PBEsol predicts that Al3 Pd1 Zr2 (R-3m, no. 166) (uniaxial [1-100] strain of +3%) has a lowest zone-center optical phonon frequency (negative if imaginary) of 108.1 cm^-1. rVV10 gives hexagonal Sb2Te (uniaxial [1-100] strain of -0.8%) an average volume per atom of 34 Å^3/atom. PBEsol predicts that Cs3 F4 Tl1 (R3m, no. 160) (biaxially strained by +1% in the (0001) plane) has a theoretical minimum vertical band gap of 4.642 eV. SCAN+rVV10 gives ordered PbGe0.5Si0.5Se4 (C2/m, no. 12) (remark: doubtful: it includes the strain energy of another functional's geometry) a ΔHf of -0.1 eV/atom. PBEsol predicts that Au1 Ba1 Zn2 (R-3m, no. 166) has a lowest zone-center optical phonon frequency (negative if imaginary) of 33.13 cm^-1. MACE-MPA-0+D3(BJ) (machine-learned potential) gives InAl2B2N5 (Imm2) an average volume per atom of 9 Å^3/atom. r2SCAN predicts that Ag1 Al2 Na1 S4 (I-4, no. 82) (biaxially strained by +2% in the (001) plane) has an average volume per atom of 22 Å^3/atom. OFR2 gives Zr3NbTi4Ge4 (Amm2) (remark: doubtful: it includes the strain energy of another functional's geometry) a ΔHf of -0.7 eV/atom. PBEsol gives Al1 C1 Ga3 O4 (Cc, no. 9) an average volume per atom of 13 Å^3/atom. PBEsol predicts that Hf1 Mg2 O1 S3 (Cm, no. 8) has a lowest zone-center optical phonon frequency (negative if imaginary) of 86.09 cm^-1, a relative permittivity εr (electronic contribution, averaged over directions) of 5.092 and a polarization-averaged long-wavelength refractive index of 2.256. PBE0 predicts that ordered GaP0.6As0.4 (I-4m2, no. 119) (keeping the In5P3As2 lattice) has a theoretical electronic band gap of 0.5 eV. As measured, unstrained GaP0.6As0.4 (alloy, F-43m) has a band gap of 2.1 eV (300 K). PBEsol gives hexagonal-diamond Ge (P63/mmc) (-3% uniaxial strain along [1-100]) an average volume per atom of 22 Å^3/atom. Experimentally, unstrained Ge (Fd-3m) has a volume of 22.64 Å³/atom (298 K, diffraction). r2SCAN gives B1 Mg3 N3 (P4/mmm, no. 123) (under 4 GPa) a relative volume change of -2.919 %. PBEsol gives In1 Ni9 Sb2 (P-3m1, no. 164) a lowest zone-center optical phonon frequency (negative if imaginary) of 97.86 cm^-1. optB88-vdW gives CN (Pnnm) (+0.5% uniaxial strain along [010]) a lowest zone-center optical phonon frequency (negative if imaginary) of 294.1 cm^-1. HSE06 gives Ni2SiO4 spinel (biaxially strained by +1.5% in the (111) plane) a cell length a of 8.096 angstrom, a density of 5.247 g/cm3, a mean distance to the closest neighbouring atom of 1.777 angstrom, a smallest first-neighbour distance of silicon of 1.659 angstrom, a longest Si bond length in the first coordination shell of 1.662 angstrom and an out-of-plane strain ε⊥ for the (111) orientation of -1.202 %. As measured, unstrained Ni2SiO4 (Fd-3m) has a = 8.044 Å (single crystal, 296 K, single-crystal X-ray diffraction at 23 C). As measured, unstrained Ni2SiO4 (spinel, Fd-3m) has a density of 5.35 g/cm³. HSE06 gives Lu1 N2 V1 (P6_3/mmc, no. 194) (remark: without LO-TO splitting) a highest Γ-point phonon frequency of 738 cm^-1. PET-MAD-S 1.6 (machine-learned potential) gives BaAu2InSn (I-4m2) an average volume per atom of 26 Å^3/atom. rVV10 predicts that Fe1 Si2 (P4/mmm, no. 123) (uniaxial [001] strain of +1%) has an average volume per atom of 13 Å^3/atom. Experimentally, unstrained Fe1 Si2 (P4/mmm) has a volume of 12.88 Å³/atom (diffraction). r2SCAN gives Cd1 Cl4 Cu2 (P-42m, no. 111) (keeping the Cu2ZnCl4 lattice) (remark: doubtful) an εs of 8. HSE06 predicts that Ag1 Ge2 Ta1 (P4/nmm, no. 129) has a bulk modulus B0 of 141 GPa. PBEsol gives In2Al2SbAs3 (P-4m2) (+1.5% uniaxial strain along [001]) an average volume per atom of 27 Å^3/atom. PBEsol predicts that Nb2 Sn1 Ti1 (P4_2/mmc, no. 131) has a density of states within about 0.2 eV of the Fermi energy of 1.573 states/eV per atom. PBEsol gives MgFe2SiP (I4mm) (remark: without LO-TO splitting) a highest Γ-point phonon frequency of 465 cm^-1.